Calculated properties

trigonal Al1 Ga1 P2 (11-20) (P3m1, No. 156), t_film = 5.8 Å / PBE / specific surface energy: 0.8 J/m2
orthorhombic elemental gallium (010) (Cmce, No. 64), t_film = 7.6 Å / r2SCAN+D3(BJ) (remark: doubtful: it includes the strain energy of another functional's geometry) / specific surface energy: 1.2 J/m2; vs experiment: Ga (Cmce): mean surface energy = 0.77 J/m² (293 K)
ZrTi3Si8 (Cm), neutral Si-on-Ti antisite (site 1 of 2), 24-atom cell / LAK / D(E) averaged from about 0.4 eV below to about 0.4 eV above E_F: 0.277 states/eV per atom
ZnTe (F-43m) / HSE06 / calculated lowest direct bandgap: 1.996 eV; vs experiment: band gap = 2.26 eV (298 K)
zinc monoxide (10-10), t_film = 11.4 Å / WC / electron affinity: 4.9 eV; vs experiment: electron affinity = 4.6 eV (single crystal, (10-10) face, sputtered and annealed, extrapolated to time zero after annealing, ARUPS)
trigonal Ag2 Pd1 Sn1 (11-20) (P3m1, No. 156), t_film = 6.1 Å / r2SCAN (remark: doubtful) / D(E) averaged from about 0.2 eV below to about 0.2 eV above E_F: 0.446 states/eV per atom
omega-phase zirconium / PBEsol+SOC / D(E) averaged from about 0.2 eV below to about 0.2 eV above E_F: 1.018 states/eV per atom / ⟨v_F⟩: 3.213 10⁵ m/s
calcite-type aluminium orthoborate, Ge incorporated on the B sublattice, 1/8 substitution / PBE / ΔE_sub: 5.8 eV
trigonal Al1 Cu1 Ni1 (P3m1, No. 156) / EAM (force field) (remark: doubtful: it relaxed to a cell whose proportions differ from the given one's by over 8%) / G_H: 24.65 GPa / polycrystalline Young's modulus (Hill): 65.87 GPa / elastic constant C11: 109.5 GPa / elastic constant C12: 48.81 GPa / elastic constant C13: 38.94 GPa / elastic constant C33: 131.0 GPa
3R-moly disulfide (R3m, No. 160), atomically thin sheet, 5-layer stack / r2SCAN (remark: doubtful) / E_vac − E_VBM: 5.5 eV; vs experiment: MoS2 (2H monolayer, P63/mmc): ionisation energy = 6.02 eV (monolayer, UPS)
triclinic As4 Ge3 O2 Si1 (P1, No. 1) / PBE+D3 / CBM effective mass: 0.27 m₀
trigonal B3 Ga1 In2 N3 P3 (P31m, No. 157), neutral interstitial P, 36 atoms per supercell, pure elements as reference / PBE / formation enthalpy: 4.1 eV
altaite (lead monotelluride), neutral Te vacancy defect, supercell of 32 atoms, under tellurium-rich conditions / PBEsol (remark: doubtful) / formation enthalpy: 2.1 eV
rhombohedral Bi1 S1 Sb1 Te2 (R3m, No. 160) / r2SCAN+rVV10 (remark: without LO-TO splitting) / highest-frequency Γ mode without LO–TO splitting: 206 cm^-1
monoclinic Ge1 Sb2 Sn1 Te5 (010) (Cm, No. 8), t_film = 9.2 Å / MACE-MPA-0 (machine-learned potential) / specific surface energy: 0.2 J/m2
hexagonal Ag1 Mg1 Y1 (10-10) (P-62m, No. 189), t_film = 19.6 Å / PBEsol / D(E) averaged from about 0.2 eV below to about 0.2 eV above E_F: 0.938 states/eV per atom
monoclinic Pd1 Pt1 S4 (P2/m, No. 10) / PBE+D3(BJ) / atomic volume: 17 Å3/atom
MoW2N3 (R32), neutral W vacancy, 24-atom cell / r2SCAN / avg. 1NN radial relaxation around the defect (+ outward, − inward): 0.068 Å / largest host-atom relaxation distance: 0.079 Å
cuprite (red copper oxide), (111) slab, t_film = 10.0 Å / PBEsol / E_vac − E_VBM: 5.0 eV; vs experiment: ionisation energy = 5.62 eV (cuprite, simple cubic, (111) face, 300 K, photoemission with 6 eV laser light)
rhombohedral Bi2 Mn1 Te4 (R-3m, No. 166), atomically thin sheet, 2-layer stack / vdW-DF-C09 / E_vac − E_VBM: 4.6 eV
tetragonal zirconium(IV) oxide (100) (P4_2/nmc, No. 137), t_film = 5.4 Å / HSE06@PBE / E_vac − E_VBM: 5.9 eV
SrLa (P-6m2), (11-20) surface, 7.7 Å film / optB88-vdW / D(E) averaged from about 0.2 eV below to about 0.2 eV above E_F: 1.767 states/eV per atom
hexagonal Al1 Ni1 Zr1 (10-10) (P-62m, No. 189), t_film = 17.7 Å / PET-OMat-S (machine-learned potential) / specific surface energy: 2.0 J/m2
orthorhombic Al2 Ga1 P3 (C222, No. 21), neutral Ga vacancy defect, 24 atoms per supercell, pure elements as reference / PET-OMAD-S (machine-learned potential) / formation enthalpy: 4.5 eV
hexagonal Cs1 Hg1 Sb1 (P6_3/mmc, No. 194), Te incorporated on the Sb sublattice, 1/8 substitution / PBEsol / a-axis length: 4.896 Å / cell length c: 11.39 Å / average distance from the dopant site to its 3 nearest neighbors: 2.974 Å / volumetric strain based on volume per atom: 0.447 %
SnGe5Si2 (R3m), neutral Ge vacancy (site 2 of 5), 32-atom cell, from the pure elements / TPSS (remark: doubtful: it includes the strain energy of another functional's geometry) / formation enthalpy: 2.3 eV
tetragonal Mo1 Ni1 (P4/mmm, No. 123) / SevenNet-l3i5 (machine-learned potential) / elastic constant C44: 112.8 GPa / Poisson's ratio from the Hill-averaged bulk and shear moduli: 0.405 / v_L (polycrystal): 6.050 km s⁻¹ / transverse sound velocity v_t of the polycrystalline aggregate: 2.422 km s⁻¹ / θ_D^el: 345.9 K
tetragonal Ba1 Hf1 O6 Sr1 Ti1 (I-4, No. 82) / SCAN (remark: doubtful: it includes the strain energy of another functional's geometry) / mixing enthalpy with respect to I-42m BaSrHf2O6 and I-42m BaSrTi2O6: 4.691 meV/atom
FeB-type titanium monosilicide / vdW-DF-cx (remark: doubtful: it includes the strain energy of another functional's geometry) / formation energy: -0.8 eV atom⁻¹; vs experiment: formation enthalpy = -39.2 kcal/mol (orthorhombic)
tetragonal Ni1 W1 (110) (P4/mmm, No. 123), t_film = 7.5 Å / PBEsol / specific surface energy: 3.0 J/m2
tetragonal Co1 Ta2 (101) (I4/mcm, No. 140), t_film = 7.6 Å / PBEsol / mean nearest-neighbor separation: 2.466 Å / film thickness measured between the outermost atomic centers: 6.085 Å / minimum interatomic distance: 2.384 Å
orthorhombic Ni1 Pd1 Si2 (Pmn2_1, No. 31) / PBEsol / formation energy: -0.6 eV atom⁻¹